| crystal | space group | system | functional | remark | result | experiment |
|---|---|---|---|---|---|---|
| LiF | - | uniaxially strained by +0.5% along [001] | DFT-PBEsol | - | atomic volume 8 Å³/atom | unstrained LiF (Fm-3m): volume = 8.17 Å³/atom (diffraction) |
| cubic CsPbI3 | - | at 2 GPa | DFT (LDA) | - | atomic volume 43 Å³/atom | CsPbI3 (Pnma) at ambient pressure: volume = 44.39 Å³/atom (293 K, diffraction) |
| tetragonal ScSbGe2Te2 | P4mm, tetragonal | - | DFT-PBEsol | - | E_form -0.4 eV atom⁻¹ | - |
| Pt2S2SeTe | P3m1 | - | PET-MAD-S 1.6 (machine-learned potential) | doubtful: it includes the strain energy of another functional's geometry | E_form 0.1 eV atom⁻¹ | - |